Calculated properties

1. Zr3RuW2Si3, thin (010)-oriented layer, ~12 Å thick ({10-10} of the parent hexagonal lattice), outermost Si replaced by Pt: HSE06 calculated band gap 0.00 eV
2. KCuS2 [Cmcm], (100) surface, 8.1 Å film: PBEsol+D3(BJ) calculated band gap 0.19 eV
3. HgAs2O6 (11-20) [P-31m, No. 162], film thickness 9.9 Å: HSE06@PBE calculated band gap 3.16 eV
4. CaPd2Ge2 (100) [I4/mmm, No. 139], film thickness 4.4 Å: LDA calculated band gap 0.00 eV [experimental value: bulk CaPd2Ge2 (I4/mmm): band gap 0 eV (a metal, no gap)]
5. Mg3Cd5S8 [Pm, No. 6]: HSE06 calculated band gap 2.96 eV
6. MgCuAs [P4/nmm], (001) surface, 19.0 Å film: RPBE calculated band gap 0.00 eV
7. CuPt-ordered Ga2PAs [R3m, No. 160]: GGA-PBEsol calculated band gap 1.19 eV [experimental value: Ga2PAs (alloy, F-43m): band gap 2.0 eV (300 K)]
8. VSSe [P3m1, No. 156], 2D sheet, 1 ML: LDA (remark: doubtful) calculated band gap 0.00 eV